Calculated properties

compound  symmetry  system  measured  functional  remark  result
Na₂YBiO₄  P2/m, No. 10  -  -  r2SCAN  -  cell volume per atom 14 A^3/atom
Nb₂VSi₂  P4/mbm, No. 127  -  -  BLYP  -  enthalpy of formation -0.4 eV atom⁻¹
Ho₅Fe₂C₇  Cmmm, No. 65  -  -  PBE  4f levels left out  theoretical k-mesh bandgap (can be wider than the actual bandgap, values under 0.1 eV given as 0) 0.00 eV
La₂InO₂  I4/mmm, No. 139  -  -  MACE-MPA-0 (machine-learned potential)  -  cell volume per atom 24 A^3/atom
AgSn  P6/mmm, No. 191  -  -  vdW-DF-cx  doubtful: it includes the strain energy of another functional's geometry  enthalpy of formation 0.1 eV atom⁻¹
CsMnOSe  P4/nmm, No. 129  -  -  PET-OMat-S (machine-learned potential)  not the ground state; without LO-TO splitting  highest phonon wavenumber at q = 0 (without LO–TO splitting) 276 cm⁻¹
Ga₅Al₃Sb₈  Amm2, No. 38  -  -  PBEsol  -  enthalpy of formation -0.1 eV atom⁻¹
Ga₄BPAs₄  Imm2, No. 44  (100) in-plane biaxial strain of +1%  -  HSE06  -  theoretical Eg^dir 1.030 eV; strain energy Es 2.422 meV per atom; average in-plane normal stress (+ tensile, − compressive) 1.905 GPa
Ni₉AuPb₂  P4/mmm, No. 123  -  -  r2SCAN  -  net magnetization 0.2 μB per atom
Hf₂TiS₄Se₂  P3m1, No. 156  -  -  HSE06+D3  -  theoretical Eg^dir 0.749 eV
Cu₂NiO₂  C2/c, No. 15  moments alternating up-down-up-down  -  PBEsol  -  net magnetization 0.0 μB per atom
1T-NbS2  P-3m1  at 1.5 GPa  NbS2 (P-3m1): a = 3.42, c = 5.938 Å (film, 293 K, synchrotron powder XRD); NbS2 (phase not stated) at ambient pressure: density 4.4 g/cm³  r2SCAN+D3(BJ)  -  lattice parameter a 3.350 Å; length of lattice vector c 5.758 Å; theoretical density 4.658 g/cm3; average nearest-neighbor distance 2.466 Å; shortest bond length from S to its first coordination sphere 2.466 Å; longest S bond length in the first coordination shell 2.466 Å
CuBrI  Cmc2₁, No. 36  pressure: 4 GPa  -  LDA  -  density of states N(E) averaged over approximately EF ± 0.2 eV 1.199 states/eV per atom
Zr₃HfSe₂Te₆  P2/m, No. 10  (010) in-plane biaxial strain of +1.2%  -  HSE06  -  theoretical energy gap 0.0 eV
dichromium carbide  Fddd, No. 70  (001) in-plane biaxial strain of -3%  -  PBEsol  -  density of states N(E) averaged over approximately EF ± 0.4 eV 0.734 states/eV per atom; strain energy Es 36.30 meV per atom; average in-plane normal stress (+ tensile, − compressive) -22.79 GPa
NiFe₆Ge₆  Immm, No. 71  -  -  PBEsol  -  cell volume per atom 13 A^3/atom
CuHg₂AlTe₄  Pmn2₁, No. 31  -  -  HSE06  -  theoretical Eg^dir 0.966 eV; median of the optical transition energies 4.170 eV
NiPd₂Fe  P4/mmm, No. 123  (001) in-plane biaxial strain of -1%  -  r2SCAN  -  net magnetization 1.2 μB per atom
TlH₂N  P2₁/m, No. 11  (001) in-plane biaxial strain of +1.5%  -  B1WC  doubtful: a label or description may not fit the structure that was computed  theoretical Eg^dir 1.871 eV
GeMo₂C₂Sn  I4̄m2, No. 119  -  -  PET-MAD-S 1.6 (machine-learned potential)  -  cell volume per atom 17 A^3/atom
xenon(IV) fluoride  I4/m, No. 87  -  -  r2SCAN+D3(BJ)  -  lowest ω_opt(Γ) (< 0 if imaginary) 131.0 cm⁻¹
Ti₅Co₇  P3̄m1, No. 164  -  -  EAM (force field)  -  c44 33.00 GPa; VRH Poisson's ratio 0.352; polycrystalline P-wave velocity 5.668 km s⁻¹; aggregate shear-wave velocity VS 2.709 km s⁻¹; Debye temperature ΘD from the average sound velocity 379.2 K
SrCu₃Ge₄O₁₂  Im3̄, No. 204  -  -  PBEsol  -  theoretical energy gap 0.9 eV
C6H4S4  P21/c  -  -  r2SCAN+rVV10  -  hole conductivity effective mass (directional harmonic mean) 2.047 m₀
Na₄Si₃Ge  Pmm2, No. 25  (010) in-plane biaxial strain of -1%  -  PBEsol  -  cell volume per atom 23 A^3/atom
TiMn₂Se₆  P3̄m1, No. 164  -  -  r2SCAN+rVV10  -  lattice parameter a 3.558 Å; length of lattice vector c 17.62 Å; theoretical density 5.431 g/cm3; average nearest-neighbor distance 2.506 Å; shortest bond length from Ti to its first coordination sphere 2.555 Å; longest Ti bond length in the first coordination shell 2.555 Å
ScMnAsO  P4/nmm, No. 129  up-up-down-down spin configuration  -  PBEsol  -  highest spin moment of any atom 2.090 μ_B; density of states N(E) averaged over approximately EF ± 0.4 eV 0.474 states/eV per atom
BeHg₅Te₆  P3m1, No. 156  -  -  PET-OMat-S (machine-learned potential)  -  bulk modulus 35 GPa
BaAg₂Ga₃  P6/mmm, No. 191  -  -  PBEsol  doubtful  density of states N(E) averaged over approximately EF ± 0.2 eV 0.394 states/eV per atom
VRu₃  P6₃/mmc, No. 194  under +5.4% shear between [0001] and [112̄0]  -  LDA  -  density of states N(E) averaged over approximately EF ± 0.2 eV 1.300 states/eV per atom
Ba₂Sc₂O₅  Pbam, No. 55  -  -  RS-DDH  -  theoretical energy gap 4.7 eV
BaYSe₂F  P4/mmm, No. 123  -  -  mBEEF  -  enthalpy of formation -2.8 eV atom⁻¹